Computed values

MgZrRu4 [F-43m, cubic] by DFT-PBEsol → density of states within about 0.2 eV of the Fermi level 1.147 states/eV per atom, shear modulus (Hill average) 49.57 GPa, Young's modulus (Hill average) 138.1 GPa, elastic constant C11 249.5 GPa, elastic constant C12 197.5 GPa, elastic constant C44 76.23 GPa
AgGaSnS4 [I-4, tetragonal] by mBEEF → formation energy -0.51 eV per atom
wurtzite-derived Mg2SbN3 [Cmc21] by AM05 → formation energy -0.44 eV per atom
YAlO2S [P4mm, tetragonal], on the lattice of BiAlO2S by DFT (LDA) → lowest optical phonon at the zone centre (negative if imaginary) 185.3 cm⁻¹
Zn2Cd3SSe4 [Imm2, orthorhombic] by DFT (r2SCAN) → lowest optical phonon at the zone centre (negative if imaginary) 37.47 cm⁻¹
wolframite-type InVO4 [P2/c, monoclinic], -0.75% biaxial strain in the (100) plane by PET-OMat-S (machine-learned potential) → energy relative to the unstrained cell 0.931 meV/atom, mean in-plane stress, positive in tension -1.747 GPa
K2HfF4BrCl [Cm, monoclinic] by r²SCAN+SOC (remark: doubtful: the cell and its end members may not have kept one structure) → energy of mixing from K2HfF4Cl2 and K2HfF4Br2 in the C2/m structure 1.476 meV/atom
GeSiC2 [R3m, rhombohedral], at 20 GPa by hybrid DFT (HSE06) → computed band gap 0.91 eV
Ag2AcScSe4 [P2/m, monoclinic] by DFT (r2SCAN) → highest zone-centre vibration of the computed cell 219.4 cm⁻¹
Ga6Si5 [R-3c, rhombohedral] by hybrid DFT (HSE06) → elastic constant C13 40.80 GPa, elastic constant C33 170.2 GPa, elastic constant C44 58.21 GPa, Poisson's ratio (Hill average) 0.206, longitudinal speed of sound in a polycrystal 5.947 km/s, transverse speed of sound in a polycrystal 3.619 km/s
SrO2 [C2/c, monoclinic] by DFT-PBEsol → lowest optical phonon at the zone centre (negative if imaginary) 106.6 cm⁻¹, mean lattice thermal conductivity at 300 K 4.779 W/(m K), mean lattice thermal conductivity at 300 K with a single isotope of each element 4.788 W/(m K)
IrZnGa [P-62m, hexagonal] by DFT (LDA) → density of states within about 0.2 eV of the Fermi level 0.384 states/eV per atom
α-PbO [P4/nmm, tetragonal], +1.6% uniaxial strain along [100], other dimensions held by DFT (LDA) → energy relative to the unstrained cell 1.053 meV/atom, uniaxial stress, positive in tension 1.315 GPa
MgAg2GeS4 [I-4, tetragonal] by BEEF-vdW → volume 23.4 Å³ per atom
chalcopyrite CdGeP2, -1% uniaxial strain along [001] by hybrid DFT (HSE06) (remark: without LO-TO splitting) → highest zone-center phonon 396 cm⁻¹
MgZnO2 [P4/nmm, tetragonal], -3% biaxial strain in the (001) plane by hybrid DFT (HSE06) → computed smallest direct gap 4.878 eV; vs measured: MgZnO2 (alloy, P63mc): band gap = 4.5 eV (film)